Computed values

beta-InSe (No. 194), 2D slab, thickness of 3 layers | HSE | calculated band gap: 1.58 eV; vs expt.: bulk InSe (P63/mmc): band gap = 1.28 eV